First-principles data

According to r2SCAN+rVV10, Na2Be3Al2F14 (No. 2) (remark: without LO-TO splitting) has a top zone-centre optical mode of 955 cm⁻¹. According to r2SCAN+rVV10, K2TeSe2 (Immm) (remark: without LO-TO splitting) has a top zone-centre optical mode of 166 cm⁻¹. At the r²SCAN level, orthorhombic CaBr2 (remark: without LO-TO splitting) shows a top zone-centre optical mode of 211 cm⁻¹. According to r²SCAN, K3Lu(PO4)2 (P-3m1) (remark: without LO-TO splitting) has a top zone-centre optical mode of 1189 cm⁻¹. At the r2SCAN+rVV10 level, Te3O5F2 (P21) (remark: without LO-TO splitting) shows a top zone-centre optical mode of 795 cm⁻¹. According to HSE, cubic Li3Bi (No. 225) (remark: without LO-TO splitting) has a top zone-centre optical mode of 320 cm⁻¹. According to r²SCAN, LiAl(CN2)2 (No. 15) (remark: without LO-TO splitting) has a top zone-centre optical mode of 2175 cm⁻¹. In the lab, ScVO4 (I41/a) shows a highest zone-centre phonon of 826.1 cm⁻¹ (powder, Raman). According to r2SCAN+rVV10, ScVO4 (No. 13) (remark: without LO-TO splitting) has a top zone-centre optical mode of 868 cm⁻¹. At the r²SCAN level, YBO3 (No. 167) (remark: without LO-TO splitting) shows a top zone-centre optical mode of 1242 cm⁻¹. According to r²SCAN, Cs10Zr5AsF27 (No. 8) (remark: without LO-TO splitting) has a top zone-centre optical mode of 567 cm⁻¹. At the r²SCAN level, Rb5Na7Lu4F24 (P21) (remark: without LO-TO splitting) shows a top zone-centre optical mode of 527 cm⁻¹. According to r²SCAN, BaCoIO6 (No. 149) (remark: without LO-TO splitting) has a top zone-centre optical mode of 697 cm⁻¹.